Simulation summary

At the r²SCAN level, ScHfOsIr [F-43m, cubic] shows a mean atomic volume of 17 Å³ per atom. According to r2SCAN+rVV10, NiNb₈PTe₈ [P422, tetragonal] has a mean atomic volume of 29 Å³ per atom. At the r2SCAN+rVV10 level, ScTiN₂ [P4/nmm, tetragonal] shows a mean atomic volume of 10 Å³ per atom. According to r²SCAN, AgCuO3 [Cc] has a mean atomic volume of 11 Å³ per atom. According to r²SCAN, Mg₅Zn(NO₃)(OH)₇F₄ [P2₁, monoclinic] has a mean atomic volume of 10 Å³ per atom. According to r2SCAN+rVV10, GeTe₂ (germanium ditelluride) [I-42d, tetragonal] has a mean atomic volume of 34 Å³ per atom. According to r2SCAN+rVV10, PdIn [Pm-3m, cubic] has a mean atomic volume of 17 Å³ per atom. According to rev-vdW-DF2, Na2N [P4/nmm] has a mean atomic volume of 24 Å³ per atom. According to r²SCAN, CuMgVO₄(OH) [P2₁2₁2₁, orthorhombic] has a mean atomic volume of 10 Å³ per atom. According to HSE06, Zn₃AsP [P4₂/nmc, tetragonal] has a mean atomic volume of 20 Å³ per atom. According to r²SCAN, CdZnS4 [P21/c] has a mean atomic volume of 19 Å³ per atom. According to r2SCAN+rVV10, CsTeO2F [Cm] has a mean atomic volume of 20 Å³ per atom. According to r²SCAN, SrB₂O₃F₂ [P31m, trigonal] has a mean atomic volume of 10 Å³ per atom. At the r2SCAN+rVV10 level, Si₃As₄O₁₂ [P1, triclinic] shows a mean atomic volume of 14 Å³ per atom. According to r2SCAN+U, Ho₃Ni₂TaO₉ [P2₁/c, monoclinic] has a mean atomic volume of 11 Å³ per atom. At the r²SCAN level, Rb₃Y₂ScSe₃S₃ [C2/m, monoclinic] shows a mean atomic volume of 28 Å³ per atom. According to r2SCAN+rVV10, AgAl₂AsTe₂ [I-4m2, tetragonal] has a mean atomic volume of 28 Å³ per atom. According to r2SCAN+rVV10, Po3Se4 [C2/c] has a mean atomic volume of 29 Å³ per atom. At the r2SCAN+rVV10 level, Au₃Sn₂Si₃P₆ [I-43m, cubic] shows a mean atomic volume of 20 Å³ per atom. According to r²SCAN, ordered NiGe₀.₂₅Si₀.₇₅ [Pm, monoclinic] has a mean atomic volume of 12 Å³ per atom. At the r2SCAN+rVV10 level, KGaS2 [C2/c] shows a mean atomic volume of 24 Å³ per atom. At the r2SCAN+rVV10 level, KYTe₂ [R-3m, rhombohedral] shows a mean atomic volume of 35 Å³ per atom. At the r²SCAN level, CsNbO₂F₂ [Amm2, orthorhombic] shows a mean atomic volume of 17 Å³ per atom. At the rev-vdW-DF2 level, Li3(O2)F [R-3m] shows a mean atomic volume of 8 Å³ per atom. At the r²SCAN level, Sr2Pb [P63/mmc] shows a mean atomic volume of 37 Å³ per atom. In the lab, Sr2Pb (Pnma) shows a volume of 38.47 Å³/atom (diffraction). At the r²SCAN level, CaMg₂Sb₂ [P-3m1, trigonal] shows a mean atomic volume of 28 Å³ per atom. In the lab, it shows a volume of 28.51 Å³/atom (diffraction). According to r2SCAN+rVV10, Lu₂PSe [R-3m, rhombohedral] has a mean atomic volume of 21 Å³ per atom. According to r2SCAN+rVV10, Ga₂GeTe [I-42d, tetragonal] has a mean atomic volume of 26 Å³ per atom. According to r²SCAN, ordered Sr₀.₅Ca₀.₅TiO₃ [R3, rhombohedral] has a mean atomic volume of 12 Å³ per atom. According to PBEsol, LiCaMg₄Pd [Cmcm, orthorhombic] has a mean atomic volume of 22 Å³ per atom. At the r²SCAN level, cubic perovskite lithium barium fluoride shows a mean atomic volume of 13 Å³ per atom. According to r²SCAN, TlCuCd2Sb2Se2S4 [I-42m] has a mean atomic volume of 26 Å³ per atom.